DFT results

W3GeSi5 [Cm] by revTPSS (remark: doubtful) -> DOS within ~0.2 eV of E_F 0.089 states/eV per atom
moissanite-6H (SiC), started as P63mc by AM05 -> mean atomic volume 10.3 Å^3/atom; vs measured: volume 10.36 Å³/atom (6-layer polytype, diffraction)
MoSeTe, sheet by GGA-PBE (remark: doubtful) -> IP 5.50 eV
MoSSe, sheet, +1% biaxial strain in its plane by GGA-PBE (remark: doubtful) -> IP 5.96 eV
δ-WN [P-6m2], +1% uniaxial strain along [1-100] by GGA-PBEsol -> DOS within ~0.2 eV of E_F 0.495 states/eV per atom, mean Fermi velocity ⟨v_F⟩ 7.226 10⁵ m/s, strain energy 1.650 meV per atom, applied uniaxial stress (σ > 0 for tension) 5.385 GPa
monoclinic NaOH [P21/m], -2% biaxial strain in the (001) plane by PBE+D4 (remark: doubtful) -> harmonic average of the effective mass of holes over crystal directions 1.345 m_e
CoLiOSe [R3m], at 6 GPa by GGA-PBEsol -> a-axis lattice constant 3.099 Å, unit-cell edge length c 16.27 Å, volumetric mass density 5.920 g cm⁻³, average nearest-neighbor distance ⟨d_NN⟩ 2.053 Å, shortest Co–neighbor distance in the first coordination shell 2.100 Å, longest center-to-vertex distance in the Co coordination polyhedron 2.223 Å
VNiP [F-43m] by GGA-PBE -> DOS within ~0.2 eV of E_F 0.854 states/eV per atom, mean Fermi velocity ⟨v_F⟩ 1.807 10⁵ m/s, spin polarization near E_F 58.19 %, maximum spin magnetic moment on a single atom 1.505 Bohr magnetons
Al2IrRh [P4/mmm] by MACE-MPA-0 (machine-learned potential) (remark: without LO-TO splitting) -> highest optical phonon frequency at Γ 387 cm-1
ZrTiSi2O8 [I-4m2] by GGA-PBEsol -> volumetric mass density 4.326 g cm⁻³, average nearest-neighbor distance ⟨d_NN⟩ 1.703 Å, a-axis lattice constant 6.471 Å, unit-cell edge length c 5.926 Å, average nearest-neighbor distance at the 8-coordinate Ti site 2.116 Å
Nb2PbCaO6 [P4/mmm] by MACE-MPA-0 (machine-learned potential) (remark: without LO-TO splitting) -> highest optical phonon frequency at Γ 604 cm-1
Al2InScO6 [P-3m1] by GGA-PBEsol -> lowest q = 0 optical phonon frequency ν_opt (minus sign if imaginary) 109.5 cm-1, average electronic part of the relative permittivity 4.027